GGA-PBEsol predicts that a neutral O interstitial in rock-salt ZrN (space group Fm-3m) (32-atom cell) has a max. displacement of host atoms of 0.276 Å.
PW91 gives P-site Si in wurtzite AlP (space group P63mc) (1/18 substitution) (remark: doubtful: it includes the strain energy of another functional's geometry) a substitution energy of 2.7 eV.
GGA-PBEsol predicts that a neutral P monovacancy (next to 6 Y) in Y3TlP4 (space group Pm-3m) (pure-element reservoirs, 32-atom supercell) has an E_form of 3.1 eV.
r²SCAN gives CuPt-ordered InGaSb2(11-20) surface (space group R3m) (6.8 Å slab) a surface energy γ of 0.5 J/m2.
PET-MAD-S 1.6 (machine-learned potential) predicts that the (0001) surface of rhombohedral Sb (space group R-3m) (7.4 Å film) has a surface energy γ of 0.2 J/m2.
revTPSS predicts that B-site Hg in GaB2Al3N6 (space group P31m) (16.7% Hg doping) (remark: doubtful: the moment doesn't fit the electron count, so bands are partly filled on this k-mesh) has a net spin magnetization integrated over the cell of 0.852 μ_B and a largest local spin magnetic moment μ_spin of 0.124 μ_B.
When GaN (P63mc) is measured, the band gap is 3.39 eV (2H, 300 K). PBE0@PBE gives GaN a calculated largest energy gap near the Fermi level of 3.575 eV and a calculated HOMO-LUMO gap of 3.575 eV.
GGA-PBE predicts that LiTiO2(100) surface (space group I41/amd) (4.1 Å slab) has an average nearest-neighbor distance ⟨dNN⟩ of 1.955 Å, a film thickness measured between the outermost atomic centers of 2.435 Å and a minimum interatomic distance of 1.873 Å.
LDA gives Cd2Zn3S3Se2(11-20) surface (space group R3m) (5.9 Å slab) a surface energy γ of 0.5 J/m2.
PET-MAD-S 1.6 (machine-learned potential) predicts that Al2CS (space group R3m) has a formation energy of 0.0 eV atom⁻¹.
PET-OMAD-S (machine-learned potential) gives W3Mo2(110) surface (space group C2/m) (12.6 Å slab) a surface energy γ of 3.4 J/m2.
PBEsol+D3 predicts that GaAlSbAs (space group I212121) has a hole effective mass (harmonic mean over directions) of 0.096 mₑ.
Experimentally, PtSe2 (1T monolayer, P-3m1) has a band gap of 1.9 eV (monolayer, film, 8.5 K, scanning tunneling spectroscopy). GGA-PBE predicts that a nanosheet of CdI2-type PtSe2 (2 monolayers) has a calculated VBM–CBM gap of 0.3 eV.
optB86b-vdW predicts that TaW2MoS8 (space group Pmm2) (remark: doubtful: it includes the strain energy of another functional's geometry) has a formation energy of -1.1 eV atom⁻¹.
r²SCAN predicts that PdNiSi2(110) surface (space group Pmm2) (11.4 Å slab) has a surface energy γ of 0.8 J/m2.
PET-MAD-S 1.6 (machine-learned potential) predicts that Hf2Zr2AuCu(100) surface (space group C2/m) (16.9 Å slab) has a surface energy γ of 2.5 J/m2.
GGA-PBEsol gives V2ON (space group P4/mmm) a DOS within ~0.4 eV of EF of 0.905 states/eV per atom.
AM05 predicts that neutral antisite Cr on the Pt sublattice in A15 Cr3Pt (space group Pm-3n) (32-atom host supercell) has a DOS within ~0.4 eV of EF of 1.266 states/eV per atom and a largest local spin magnetic moment μ_spin of 0.001 μ_B.
Measurements on SiC (F-43m) find a density of 3.17 g/cm³ (β, whiskers). GGA-PBE gives beta-SiC a volumetric mass density of 3.156 g/cm^3, an average nearest-neighbor distance ⟨dNN⟩ of 1.899 Å, a mean bond length at the C site for 4-fold coordination of 1.899 Å and a mean bond length at the Si site for 4-fold coordination of 1.899 Å.
PET-OMat-S+D3(BJ) (machine-learned potential) gives ScAlN2 (space group C2) an isotropic shear modulus μ (Hill approximation) of 161.7 GPa and a Young's modulus (Voigt–Reuss–Hill average) of 393.0 GPa.
HSEsol predicts that anhydrite (CaSO4) (space group Cmcm) has a calculated largest energy gap near the Fermi level of 7.970 eV and a calculated HOMO-LUMO gap of 7.970 eV.
GGA-PBE predicts that Fe2CoPd(110) surface (space group P4/mmm) (7.8 Å slab) (remark: doubtful) has a spin polarisation near the Fermi level of -53.97 %.
GGA-PBE predicts that GeSi4(100) surface (space group C2/m) (5.6 Å slab, dangling bonds saturated with H) has an E_vac − E_CBM of 3.3 eV.
When MgO (rocksalt, Fm-3m) is measured, the electron affinity is 0.85 eV (300 K). GGA-PBE predicts that h-BN-type MgO(11-20) surface (3.5 Å slab) has an E_vac − E_CBM of 2.5 eV.